DFT results

Crystal & Symmetry & System & Theory & Remark & Result & experimental value \\
\hline
(110) PdAgZn$_2$ surface & Fm$\bar{3}$m & d$_{slab}$ = 6.5 Å & HSE06 hybrid DFT & - & near-Fermi-level density of states (DOS, window half-width ≈ 0.2 eV) 0.333 states/eV per atom & - \\
SnTaO$_3$ & C2 & - & r2SCAN meta-GGA & - & heat of formation -2.38 eV atom⁻¹ & - \\
RuNi$_8$ & I4/mmm & $\mathrm{v_{Ni}}^{0}$ (next to 10 Ni and 2 Ru), 27 atoms per supercell & r2SCAN+rVV10 & - & near-Fermi-level density of states (DOS, window half-width ≈ 0.4 eV) 0.962 states/eV per atom; spin polarisation near the Fermi level -54.90 %; net spin magnetic moment per cell 21.94 Bohr magnetons; highest spin moment of any atom 1.670 Bohr magnetons & - \\
orthorhombic tin selenide & Pnma & two-dimensional structure, thickness of 2 layers & DFT-LDA & - & calculated energy gap 0.85 eV & SnSe (alpha phase, Pnma): band gap 1.4 eV (few layers, film, 6 layers, 4.2 K, scanning tunneling spectroscopy) \\
(0001) Sc$_2$Pd$_2$Sn surface & R$\bar{3}$m & d$_{slab}$ = 14.7 Å & HSE06 hybrid DFT & - & calculated energy gap 0.00 eV & - \\
In$_2$Al$_2$BP$_5$ & Cm & - & HSE06 hybrid DFT & - & V/N 20.2 Å³ per atom & - \\
lutetium tantalate & P2/c & $\mathrm{Ir_{Lu}}$, 1 of 4 replaced & HSE06 hybrid DFT & - & a-axis lattice constant 4.910 angstrom; unit cell dimension b 5.729 angstrom; unit-cell parameter c 5.184 angstrom; per-atom volume change ΔV/V$_0$ -1.973 % & - \\
Ag$_2$GeTe$_3$ & Cc & $\mathrm{Nb_{Ge}}$, 1 of 6 replaced & DFT-LDA & - & calculated HOMO-LUMO gap 0.000 eV & - \\
Ti$_5$CuSb$_2$ & C2/c & $\mathrm{Li_{Cu}}$, 1 of 4 replaced & r2SCAN meta-GGA & - & near-Fermi-level density of states (DOS, window half-width ≈ 0.4 eV) 1.065 states/eV per atom & - \\
BeHg$_3$Te$_4$ & I$\bar{4}$2m & - & HSE06 hybrid DFT & - & a-axis lattice constant 6.324 angstrom; unit-cell parameter c 12.59 angstrom; crystal density 7.393 g/cm^3; nearest-neighbor distance averaged over all atoms 2.602 angstrom; closest atom–atom distance 2.460 angstrom & - \\
K$_4$InBr$_5$ & I4/m & - & PET-OMAD-S (machine-learned potential) & - & VRH shear modulus G 7.40 GPa; Young's modulus (Voigt–Reuss–Hill average) 19.20 GPa; elastic modulus C$_{11}$ 32.68 GPa; elastic modulus C$_{12}$ 9.36 GPa; elastic modulus C$_{13}$ 5.19 GPa; elastic modulus C$_{33}$ 37.65 GPa & - \\
(101) AgCu$_9$ surface & P4/m & d$_{slab}$ = 12.2 Å & r2SCAN+D3(BJ) & doubtful: it includes the strain energy of another functional's geometry & specific surface energy 2.27 J/m² & - \\